BaScCuSe3 (space group Cmcm), -3% uniaxial deformation along [100]
functional: DFT-HSE06
calculated E_g: 1.31 eV

NbSnSe4 (space group C2/m)
functional: r2SCAN+D3(BJ)
atomic volume: 24.7 Å3/atom

Pt3Al (space group I4/mcm)
functional: MACE-MPA-0 (machine-learned potential)
atomic volume: 15.1 Å3/atom

Zr6FeZn5 (space group Immm)
functional: GAM
DOS within ~0.4 eV of E_F: 0.684 states/eV per atom
spin polarization around the Fermi energy: 20.97 %
maximum atom-resolved spin moment: 1.730 Bohr magnetons

UAuP2 (space group I4/mmm)
functional: DFT-HSE06
remark: doubtful
magnetization M: 0.49 μB/atom

Y2Ru2O7 (space group Fd-3m), -1.5% uniaxial deformation along [001]
functional: DFT-PBEsol
DOS within ~0.4 eV of E_F: 0.694 states/eV per atom
spin polarization around the Fermi energy: -13.55 %
maximum atom-resolved spin moment: 0.215 Bohr magnetons
expt.: unstrained Y2Ru2O7 (cubic pyrochlore, Fd-3m): ordered moment = 1.36 μB (for Ru, neutron powder diffraction)

NiAgAl2 (space group Fm-3m)
functional: SCAN
atomic volume: 13.5 Å3/atom

Ta2WAl (space group P4/mmm)
functional: DFT-PBEsol
atomic volume: 16.6 Å3/atom

Sc2IrCoGa4 (space group Amm2), -2% (001) biaxial strain
functional: DFT-r2SCAN
largest Ir–ligand distance in the first coordination shell: 2.888 Å
strain component in the direction normal to (001): 1.898 %

C6H8As8S8 (space group C2/m), at 3 GPa
functional: rVV10
atomic volume: 16.2 Å3/atom

CsNbS2 (space group P-6m2)
functional: PET-OMat-S (machine-learned potential)
elastic stiffness constant C44: 35.34 GPa
Poisson's ratio ν_H in the Hill approximation: 0.255
longitudinal wave velocity of the polycrystalline aggregate: 4.864 km s⁻¹
transverse wave speed c_T in a polycrystalline solid: 2.790 km s⁻¹
θ_D from elastic constants: 324.6 K

VMnCo4Ga2 (space group R-3m), biaxially strained by +3% in the (0001) plane, cell otherwise fixed
functional: DFT-PBEsol
calculated E_g: 0.00 eV

C12F8N4S2 (space group C2/m), P = 4.5 GPa
functional: rVV10
remark: doubtful: the cell may not be fully relaxed
atomic volume: 10.7 Å3/atom

PNO2H6 (space group C2/m)
functional: DFT (LDA)
DOS within ~0.2 eV of E_F: 0.528 states/eV per atom

Rb4TiVF10 (space group C2/m)
functional: DFT-HSE06
magnetization M: 0.19 μB/atom

brookite TiO2 (space group Pbca)
functional: SCAN
electron effective mass m*: 1.35 mₑ
expt.: TiO2 (anatase, I41/amd): electron mass = 1 m_e (smallest effective mass, slightly oxygen-deficient)

C10H6Tl2F4N4 (space group C2/m), P = 4 GPa
functional: rVV10
atomic volume: 10.5 Å3/atom

TiNb3C2P2 (space group P3m1)
functional: r2SCAN+rVV10+SOC
atomic volume: 13.3 Å3/atom

Au2CuSb4 (space group R-3m)
functional: DFT-r2SCAN
heat of formation: 0.06 eV atom⁻¹

MgCdZn4Se6 (space group P3m1), -0.75% uniaxial deformation along [1-100]
functional: r2SCANh
calculated E_g: 2.03 eV

KBe2F5 (space group C2), +1% uniaxial strain along [001]
functional: DFT-PBEsol
calculated E_g: 7.29 eV

Sc6CrIr5 (space group Immm), P = 6 GPa
functional: PET-OMat-S (machine-learned potential)
atomic volume: 16.3 Å3/atom

AuRhSe2 (space group P6_3/mmc), shear strain of +4.5% between the [0001] and [11-20] directions
functional: LC-ωPBE
calculated smallest valence-to-conduction band gap at the same k-point: 6.124 eV
energy relative to the unstrained structure: 2.075 meV/atom
shear stress component: 0.700 GPa

C16H4Cl4N4 (space group P-1), +1% (010) biaxial strain
functional: PBEsol0
calculated E_g: 2.91 eV